| formula | space group | case | method | remark | result | measured |
|---|---|---|---|---|---|---|
| Co2Cu5(1 0 0) | Immm, No. 71 | 6.1 Å film | r²SCAN | - | largest spin moment on one atom 2.038 μB | - |
| Zr3Nb4N7 | Cm | neutral Nb vacancy (site 1 of 4), 42-atom cell, from the pure elements | vdW-DF-cx | doubtful: it includes the strain energy of another functional's geometry | formation energy 1.38 eV | - |
| K2BaMnV2O8 | P-3m1, No. 164 | - | r²SCAN | - | lattice constant a 5.691 Å; lattice constant c 7.353 Å | a = 5.734, c = 7.386 Å (293 K, diffraction) |
| Nb4V2CN5 | P3m1 | S substituting for N (site 4 of 5), 1 in 20 | r²SCAN | - | density of states within about 0.4 eV of the Fermi level 0.350 states/eV per atom | - |
| Ti2Ir2Co2ZnGa | P-4m2 | - | r2SCAN+rVV10 | - | density of states within about 0.4 eV of the Fermi level 0.349 states/eV per atom; spin polarisation near the Fermi level 49.92 %; largest spin moment on one atom 1.112 μB | - |
| Ta2W3S5Se5 | Cm, No. 8 | neutral vacant S site (VS) (site 2 of 5), 30-atom cell, from the pure elements | r2SCAN+D3(BJ) | - | formation energy 3.58 eV | - |
| Ca2Pd6Sb3 | P-62m, No. 189 | - | v2-sregTM | - | density of states within about 0.4 eV of the Fermi level 0.387 states/eV per atom | - |
| CaPb(1 1 0) | P4/mmm, No. 123 | 5.0 Å film | PBEsol | - | surface energy 0.53 J/m² | - |
| Rh2PtIn | I4/mmm, No. 139 | neutral In antisite on the Pt site (InPt), 32-atom cell | PBEsol | - | density of states within about 0.4 eV of the Fermi level 0.961 states/eV per atom | - |
| InMnVF6(11-20) | P312, No. 149 | 8.2 Å film | HSE06 | - | magnetic moment 0.78 μB per atom | - |
| delafossite silver indium oxide | - | Pd at the In position (PdIn), 1 in 7 | HSE06 | - | calculated widest gap near the Fermi level 0.795 eV; net spin moment of the cell 1 μB; largest spin moment on one atom 0.586 μB | AgInO2 (R-3m): optical gap = 2.1 eV (from a Tauc plot, at an unstated temperature, by diffuse reflectance, on a powder) |
| Si7C2Ge5 | C2 | neutral C vacancy, 56-atom cell | RS-DDH | - | calculated widest gap near the Fermi level 0.334 eV; calculated gap between filled and empty levels 0.334 eV | - |
| BaPtIn2 | Cmcm | - | MVS | - | density of states within about 0.2 eV of the Fermi level 0.436 states/eV per atom | - |
| Mn8Al7As | I4/mmm, No. 139 | close pair | HSE06 | doubtful: it includes the strain energy of another functional's geometry | interaction energy of the pair (negative for attraction) -0.390 eV | - |
| TiMo2NbC4 | P-1, No. 2 | neutral vacant C site (VC) (next to 3 Mo, 2 Nb and 1 Ti), 32-atom cell, from the pure elements | HSE06 | doubtful: it includes the strain energy of another functional's geometry | formation energy -0.68 eV | - |
| InSiTe3 | P-31m, No. 162 | Tl at the Si position (TlSi), 16.7% Tl | LDA | - | calculated gap between filled and empty levels 0.000 eV | - |
| ordered Mg0.625Zn0.375O | I4/mmm, No. 139 | Cu at the Mg position (CuMg) (site 2 of 2), 1 in 10 | HISS | - | calculated gap between filled and empty levels 4.098 eV; net spin moment of the cell 1 μB; largest spin moment on one atom 0.780 μB | - |
| InAl5 | P4/mmm | Si substituting for Al (site 1 of 3), 1 in 20 | r²SCAN | doubtful: the k-mesh, or the interpolation on it, may be too coarse | lattice constant a 2.919 Å; lattice constant c 12.34 Å; mean distance from the doped site to its 12 nearest neighbours 2.809 Å | - |
| CdZn5S4Se2 | Pm, No. 6 | Bi at the Se position (BiSe) (site 1 of 2), 1 in 4 | r²SCAN | - | lattice constant a 6.900 Å; lattice constant b 3.895 Å; lattice constant c 9.854 Å; mean distance from the doped site to its 4 nearest neighbours 2.636 Å; change in volume per atom 2.651 % | - |
| Cd3HgS2Se2 | R3m, No. 160 | - | r²SCAN | - | electron effective mass 0.08 electron masses | - |
| SrMgPdSi2(1 0 0) | I-4m2, No. 119 | 4.2 Å film | r2SCAN+rVV10 | - | surface energy 1.10 J/m² | - |
| CaZnAs(0 1 0) | C2/m, No. 12 | 8.4 Å film | HSE12s | - | calculated band gap 0.89 eV | - |
| ZrS2I2 | P-1, No. 2 | 2D sheet, 1 layer | LDA | - | electron affinity 4.80 eV | - |
| KBr2 | C2/m | (010) surface, 4.9 Å film | PBEsol | - | ionization energy 6.27 eV | - |
| RuPtZnAl(1 1 0) | F-43m, No. 216 | 4.2 Å film | PET-MAD-S 1.6 (machine-learned potential) | - | surface energy 1.99 J/m² | - |
| Y2ZnAl | Amm2 | Cd substituting for Zn, 1 in 6 | HSE12s | - | density of states within about 0.4 eV of the Fermi level 0.758 states/eV per atom | - |
| IrRh2In3 | - | (010) slab, about 13 Å thick ({110} on the underlying cubic axes), with Ga for the outermost In | HISS+SOC | - | density of states within about 0.2 eV of the Fermi level 0.320 states/eV per atom | - |
| LiCrBr4 | P2/m, No. 10 | 2D sheet, 1 layer | HSE06 | - | electron effective mass 1.02 electron masses | - |
| stishovite (SiO2) | P42/mnm | Pt substituting for Si, 1 in 16 | HSE06 | - | lattice constant a 4.205 Å; lattice constant c 2.694 Å; mean distance from the doped site to its 6 nearest neighbours 1.932 Å; change in volume per atom 2.412 % | - |
| MgCd2Zn5O8 | Pm, No. 6 | neutral vacant Zn site (VZn) (site 2 of 5), 32-atom cell, from the pure elements | optPBE-vdW | doubtful: it includes the strain energy of another functional's geometry | formation energy 5.30 eV | - |
| In2ZrCl6 | C2/m | (001) surface, 5.7 Å film | HSE06 | doubtful: it includes the strain energy of another functional's geometry | surface energy 0.00 J/m² | - |
| CaY3 | P6_3/mmc, No. 194 | Ba at the Ca position (BaCa), 1 in 6 | r2SCAN+SOC | - | density of states within about 0.4 eV of the Fermi level 1.729 states/eV per atom | - |